Calculations on MoSe₄Te₂W₂ (P6̄m2) with r2SCAN+rVV10 yield a cell volume per atom of 23.0 A^3/atom.

Calculations on Ba4Pd4Li3AgZn4 (R3m) with BEEF-vdW yield a cell volume per atom of 25.7 A^3/atom.

Calculations on COScY (P6₃mc) with SevenNet-l3i5 (machine-learned potential) yield a cell volume per atom of 15.3 A^3/atom.

Calculations on Co₃Pd₅ (P2/m) with r2SCAN meta-GGA (remark: not the ground state) yield a cell volume per atom of 14.0 A^3/atom.

Calculations on GaIr₃La₂Si₄ (P4̄m2) (under an applied pressure of 6 GPa) with PET-MAD-S 1.6 (machine-learned potential) yield a cell volume per atom of 17.1 A^3/atom.

With r2SCAN+rVV10, we obtain for C₃Fe₆N₂ (R3̄m) (under an applied pressure of 6 GPa) a cell volume per atom of 8.8 A^3/atom.

With PET-OMat-S (machine-learned potential), we obtain for Fe₄O₅ (Cmcm) (remark: not the ground state) a cell volume per atom of 10.5 A^3/atom. Experiment gives it a volume of 9.94 Å³/atom (diffraction).

With MACE-MPA-0 (machine-learned potential), we obtain for Cd3Hg2Se2Te3 (Cm) (+1.6% biaxial strain in the (001) plane) a cell volume per atom of 35.1 A^3/atom.

With r2SCAN meta-GGA, we obtain for BaIn₈Ni₂Rh₄Sr (P2/m) a cell volume per atom of 21.8 A^3/atom.

Calculations on C₂₈H₁₄O₆ (P2₁/c) with r2SCAN+D3(BJ) yield a cell volume per atom of 9.7 A^3/atom. When C28H14O6 (P21/c) is measured, the volume is 10.24 Å³/atom (diffraction).

Calculations on CaO₂Zn (P2₁/m) (under an applied pressure of 2 GPa) with r2SCAN meta-GGA yield a cell volume per atom of 12.5 A^3/atom.

Calculations on C₂₈H₁₆N₂ (C2/c) (under an applied pressure of 4.5 GPa) with r2SCAN+D3(BJ) (remark: doubtful: the cell isn't fully relaxed) yield a cell volume per atom of 8.3 A^3/atom. When C28H16N2 (C2/c) at ambient pressure is measured, the volume is 10.38 Å³/atom (190 K, diffraction).

With PET-OMat-S (machine-learned potential), we obtain for AgNaIn2S4 (I-42m) a cell volume per atom of 26.2 A^3/atom.

With HSE06 hybrid DFT, we obtain for Mg₅Mn₂Se₃Te₄ (R3m) a cell volume per atom of 30.2 A^3/atom.

With HSE06 hybrid DFT, we obtain for CaO₁₀Si₄Sr (P1) a cell volume per atom of 10.4 A^3/atom.

Calculations on CH₈AsN₃O₄ (P2₁/c) (under an applied pressure of 4 GPa) with PET-MAD-S 1.6+D3(BJ) (machine-learned potential) yield a cell volume per atom of 7.9 A^3/atom. Experiment gives CH8AsN3O4 (P21/c) at ambient pressure a volume of 9.58 Å³/atom (295 K, diffraction).

With r2SCAN meta-GGA, we obtain for Y2Hg2In (P4/mbm) (-4.5% biaxial strain in the (100) plane) a cell volume per atom of 24.7 A^3/atom.

With PET-OMAD-S (machine-learned potential), we obtain for As₂La₂Pd (P6₃/mmc) (under an applied pressure of 1 GPa) a cell volume per atom of 24.2 A^3/atom.

Calculations on Co3Al2Se6 (R3) (spins parallel) with r2SCAN meta-GGA (remark: doubtful) yield a cell volume per atom of 23.6 A^3/atom.

Calculations on As₂CuU (P4/nmm) (biaxial ε_∥ = +1%, (001) plane) with r2SCAN meta-GGA yield a cell volume per atom of 19.2 A^3/atom.

Calculations on Ba₂BiBr (R3̄m) (biaxial ε_∥ = -1%, (0001) plane) with HSE06 hybrid DFT yield a cell volume per atom of 43.5 A^3/atom.

Calculations on CrMg₅Ni₂O₈ (P4/mmm) with MACE-MPA-0 (machine-learned potential) yield a cell volume per atom of 9.7 A^3/atom.

Calculations on La₂RuScSe₆ (Fm3̄m) (under an applied pressure of 1 GPa) with CHGNet 0.3.0 (machine-learned potential) yield a cell volume per atom of 24.2 A^3/atom.

With r2SCAN meta-GGA, we obtain for Mg4TiSnO8 (P-1) a cell volume per atom of 12.1 A^3/atom.

Calculations on MgSSeZn (P2/m) (under an applied pressure of 3 GPa) with PET-OMat-S (machine-learned potential) yield a cell volume per atom of 18.0 A^3/atom.

Calculations on Hg₈Se₅Te₃ (Cm) with rVV10 yield a cell volume per atom of 31.5 A^3/atom.

With MACE-MPA-0 (machine-learned potential), we obtain for Fe3Ge (Fm-3m) (-1% biaxial strain in the (110) plane) a cell volume per atom of 11.8 A^3/atom. As measured, unstrained Fe3Ge (P63/mmc) has a volume of 12.21 Å³/atom (diffraction).

With DFT-LDA, we obtain for MgPtNiIn (F-43m) a cell volume per atom of 14.9 A^3/atom.

Calculations on As₂SSe₂ (R3̄m) (under an applied pressure of 8 GPa) with r2SCAN+D3(BJ) yield a cell volume per atom of 19.3 A^3/atom.

With r2SCAN meta-GGA, we obtain for hexagonal lanthanum sesquioxide (P3̄m1) a cell volume per atom of 16.4 A^3/atom. Measurements on La2O3 (Ia-3) find a volume of 18.62 Å³/atom (diffraction).

Calculations on C₄H₆I₂N₂Zn (Cmcm) with rVV10 yield a cell volume per atom of 16.8 A^3/atom. Experiment gives it a volume of 17.37 Å³/atom (220 K, diffraction).

With PET-OMat-S (machine-learned potential), we obtain for CoNiZnZr (F222) (remark: doubtful: it relaxed to a cell whose proportions differ from the given one's by over 8%) a cell volume per atom of 14.0 A^3/atom.